Crystal	Symmetry	Method	Result	experimental value
Mn4GeSe2	I4/mmm	r2SCAN	formation energy -0.57 eV per atom	-
Co4AsO7	F-43m	r²SCAN+U	shear modulus 49 GPa; Young's modulus 134 GPa	-
PdBaO2	R-3	G0W0 from r²SCAN	theoretical excess of the least direct gap over the band gap by G0W0, before the exciton 0.11 eV	-
VBO4	I-4	HSE06	volume 14.6 Å³ per atom	-
Ba6Si2OS	P2_1/c	r²SCAN+rVV10	density 4.48 g/cm³; cohesive energy 4.19 eV/atom	-
Sn2WTi	I4/mmm	r2SCAN	net magnetic moment 0.00 μB per atom	-
Ge3SiTe5	Cm	r²SCAN+rVV10	volume 30.3 Å³ per atom	-
InBa3N3	P2_1/m	r2SCAN	net magnetic moment 0.00 μB per atom	-
In3CuSi2	C2/m	r2SCAN	net magnetic moment 0.00 μB per atom	-
zirconia (ZrO2)	Pbcn	r2SCAN	volume 12.4 Å³ per atom	ZrO2 (P21/c): volume = 11.73 Å³/atom (298 K, diffraction)
beta-B2O3	Cmc21	r2SCAN	bulk modulus 174 GPa	bulk modulus = 169.9 GPa (XRD equation of state)
Al8Fe4Hf	I4/mmm	the RPA on a reaction (on r²SCAN's orbitals)	energy given off on taking up solid S by the RPA 2.31 eV per S atom	-